- rhombohedral C1 Cl1 La2 in R-3m, no. 166: AM05 volume 22.9 Å³/atom; vs observed: volume 23.54 Å³/atom (diffraction)
- tetragonal Ge1 In1 Mg2 Sr1 in I4mm, no. 107: r2SCAN volume 25.5 Å³/atom
- trigonal Cd1 Hg1 Se6 Zn4 in P3m1, no. 156: r2SCAN-L volume 25.1 Å³/atom
- monoclinic C1 Ge1 Sn1 V1 in Cc, no. 9, external pressure of 5 GPa: r2SCAN volume 15.1 Å³/atom
- NiCu4 in C2/m: r2SCAN volume 11.2 Å³/atom
- monoclinic Mg1 Mo1 O4 in P2$_{1}$/c, no. 14: PBEsol volume 26.8 Å³/atom; vs observed: Mg1 Mo1 O4 (C2/m): volume 13.23 Å³/atom (293 K, diffraction)
- tetragonal Se2 Sn1 Sr1 in P4/mmm, no. 123: LDA volume 27.5 Å³/atom
- cubic Al1 Ir1 Rh1 Zn1 in F-43m, no. 216, under biaxial strain of -1.6% in the (110) plane: HSE06 volume 13.0 Å³/atom
- KNa2VO4 in I-42m, at 7.5 GPa: r2SCAN+D3(BJ) volume 13.0 Å³/atom
- orthorhombic Mo1 Nb2 Ta1 W2 in Cmmm, no. 65: HSE06 volume 16.6 Å³/atom
- trigonal ordered Ta$_{0.5}$Nb$_{0.5}$Mo$_{2}$ in P-3m1, no. 164: r2SCAN+SOC volume 16.3 Å³/atom
- tetragonal ordered AlP$_{0.25}$As$_{0.5}$Sb$_{0.25}$ in P-42m, no. 111, +1.2% [110] uniaxial strain: PET-OMat-S (machine-learned potential) volume 24.5 Å³/atom
- tetragonal Mo1 Rh6 Sn1 in P4/mmm, no. 123: HSE06 volume 14.3 Å³/atom
- cubic Al1 Nb1 Ru2 in Fm-3m, no. 225: r2SCAN+rVV10 volume 14.5 Å³/atom; vs observed: volume 14.43 Å³/atom (diffraction)
- trigonal Fe1 V2 in P-3m1, no. 164, external pressure of 7.5 GPa: HSE06 volume 11.4 Å³/atom
- cubic Co1 Cr2 in Fd-3m, no. 227: LDA volume 10.8 Å³/atom
- SrMgCu in P4/nmm: HSE06 volume 27.4 Å³/atom
- trigonal Bi2 Se3 in P-3m1, no. 164: MACE-MPA-0+D3(BJ) (machine-learned potential) volume 28.8 Å³/atom; vs observed: Bi2 Se3 (R-3m): volume 28.38 Å³/atom (diffraction)
- Ti6PdPt in Pm-3, +2.25% biaxial strain in the (110) plane: r2SCAN volume 16.2 Å³/atom
- Mg2ZrO4 in Pbam: LDA volume 11.2 Å³/atom
- hexagonal C1 Mo2 P1 in P6$_{3}$/mmc, no. 194: MACE-MPA-0 (machine-learned potential) volume 12.1 Å³/atom
- chalcostibite CuSbS$_{2}$: PBEsol volume 20.0 Å³/atom; vs observed: volume 20.69 Å³/atom (diffraction)
- tetragonal Al1 Cu1 V1 in P4/nmm, no. 129: MACE-MPA-0 (machine-learned potential) volume 13.5 Å³/atom
- CdPbAs2 in P-4m2: LDA volume 28.4 Å³/atom